DFT results

tetragonal GeTe$_3$ in P4/mmm
functional: LDA
remark: doubtful
density of states within about 0.2 eV of the Fermi level: 0.407 states/eV per atom
mean Fermi velocity: 10.72 10⁵ m/s

SnTe2 in P63mc, -2% biaxial strain in the (0001) plane
functional: rev-vdW-DF2
remark: doubtful: it relaxed to a cell whose proportions differ from the given one's by over 8%
density of states within about 0.2 eV of the Fermi level: 0.573 states/eV per atom
energy relative to the unstrained cell: 4.426 meV/atom
mean in-plane stress, positive in tension: -1.123 GPa

monoclinic In$_2$O$_3$ in C2/m
functional: PBEsol
volume: 12.3 Å³ per atom
experiment: In2O3 (R-3c): volume = 12.61 Å³/atom (diffraction)

cubic Ti$_7$Co in Pm-3
functional: HSE06
density of states within about 0.2 eV of the Fermi level: 1.010 states/eV per atom

rhombohedral MgIn$_2$SiO$_6$ in R-3
functional: MACE-MPA-0 (machine-learned potential)
remark: without LO-TO splitting
highest zone-center phonon frequency: 710 cm⁻¹

tetragonal BaPt$_3$Si in P4/nmm
functional: HSE06
density of states within about 0.2 eV of the Fermi level: 0.176 states/eV per atom

orthorhombic TiVO$_4$ in Pmn2$_1$
functional: PBEsol
volume: 10.9 Å³ per atom

rhombohedral ordered Sn$_{2.5}$Si$_{0.5}$C$_2$ in R3m
functional: rev-vdW-DF2
formation energy: 0.63 eV per atom

monoclinic PbCd$_2$SnSe$_4$ in C2
functional: r²SCAN
density: 7.011 g/cm³
mean distance to the nearest neighbour: 2.873 Å
lattice constant a: 8.363 Å
lattice constant b: 16.68 Å
lattice constant c: 7.206 Å
β of the conventional cell: 125.2 °

tetragonal RuSi$_2$ in P4/mmm
functional: PBEsol
density of states within about 0.2 eV of the Fermi level: 0.277 states/eV per atom
mean Fermi velocity: 4.433 10⁵ m/s

orthorhombic ScAgZn$_6$ in Amm2
functional: SG4
density of states within about 0.4 eV of the Fermi level: 0.409 states/eV per atom

rhombohedral Na$_4$AuI$_5$ in R-3m
functional: GW (G0W0@r2SCAN)
calculated band gap: 3.05 eV